{"formula": "TaRu2Co", "sg": "P4/mmm", "xc": "PBEsol", "incompressibility [GPa]": 294}
{"formula": "TiTaC₂", "sg": "P4/mmm", "xc": "revPBE", "incompressibility [GPa]": 286}
{"formula": "B2 YAg", "xc": "WC", "incompressibility [GPa]": 82, "experiment": "bulk modulus = 70.1 GPa (single crystal, from measured single-crystal elastic constants)"}
{"formula": "half-Heusler TiNiSn", "sg": "F-43m", "xc": "PBEsol", "incompressibility [GPa]": 140, "experiment": "bulk modulus = 124.9 GPa"}
{"formula": "Ru₃Pd₂Ge₂Si₃", "sg": "Cmmm", "xc": "PBEsol", "incompressibility [GPa]": 219}
{"formula": "Zr2VNb2N5", "sg": "R3m", "xc": "PET-OMAD-S (machine-learned potential)", "incompressibility [GPa]": 259}
{"formula": "Bi₂Sb₂STe₅", "sg": "C2/m", "xc": "MACE-MPA-0+D3(BJ) (machine-learned potential)", "incompressibility [GPa]": 34}
{"formula": "Ge3Si7", "sg": "R3m", "xc": "Tersoff (force field)", "incompressibility [GPa]": 91}
{"formula": "Pb₄SSeTe₂", "sg": "Fmmm", "xc": "GFN1-xTB (tight binding)", "incompressibility [GPa]": 99}
{"formula": "L12 NbZn₃", "sg": "Pm3̄m", "xc": "PBEsol", "incompressibility [GPa]": 140}
{"formula": "KLaSn₂O₆", "sg": "P4/mmm", "xc": "MACE-MPA-0+D3(BJ) (machine-learned potential)", "incompressibility [GPa]": 158}
{"formula": "Cs₂PdBr₃Cl", "sg": "Amm2", "xc": "PBEsol", "incompressibility [GPa]": 10}
{"formula": "beta-NiAl", "xc": "LDA", "incompressibility [GPa]": 185, "experiment": "bulk modulus = 158 GPa"}
{"formula": "ordered Ga₁.₅Al₀.₅O₃", "sg": "R3", "xc": "PBE", "incompressibility [GPa]": 207}
{"formula": "wurtzite AlN", "xc": "SevenNet-l3i5 (machine-learned potential)", "incompressibility [GPa]": 198, "experiment": "bulk modulus = 202 GPa (wurtzite)"}
{"formula": "SrCu2TiSe4", "sg": "Ama2", "xc": "PET-OMAD-S (machine-learned potential)", "incompressibility [GPa]": 42}
{"formula": "AgCu₃OS", "sg": "R3m", "xc": "MACE-MPA-0 (machine-learned potential)", "remark": "doubtful: it relaxed to a cell whose proportions differ from the given one's by over 8%", "incompressibility [GPa]": 45}
{"formula": "In₂GaAlSe₆", "sg": "P6̄m2", "xc": "PBE", "incompressibility [GPa]": 57}
{"formula": "TaTe4", "sg": "P4/mcc", "xc": "PET-OMat-S (machine-learned potential)", "incompressibility [GPa]": 31}
{"formula": "InGaAl₂Sb₄", "sg": "P3m1", "xc": "PBEsol", "incompressibility [GPa]": 49}
{"formula": "ordered GaP₀.₈As₀.₂", "sg": "R3m", "xc": "GFN1-xTB (tight binding)", "incompressibility [GPa]": 66}
{"formula": "Sc₄CN₃", "sg": "Pm3̄m", "xc": "LDA", "incompressibility [GPa]": 208}
{"formula": "TiSiO₄", "sg": "Cmmm", "xc": "PBEsol", "incompressibility [GPa]": 257}
{"formula": "KAg₂I₃", "sg": "Cmcm", "xc": "SevenNet-0 (machine-learned potential)", "incompressibility [GPa]": 9}